First-principles data

Crystal, Space group, Case, measured, Functional, Volume [Å³ per atom]
C5 Ge1 Si4, "R3m, No. 160", -, -, r2SCAN, 10.6
Mg4CdZnAs4, Pm, -0.5% biaxial strain in the (100) plane, -, PBEsol, 20.5
L12 Ni₃Ge, -, -, -, LDA, 10.7
ZrNbW2N4, Pmm2, -, -, r2SCAN, 10.7
barium lead arsenide Ba₂PbAs₂, "Cmc2₁, No. 36", -, -, PBEsol, 33.3
Pb3Fe2WO9, P-3m1, -, -, PBE+U, 13.0
C15 CaAl₂, -, -, volume 21.49 Å³/atom (diffraction), vdW-DF-cx, 21.1
Tl2MnO3, Pnma, -, -, PBE+U, 16.1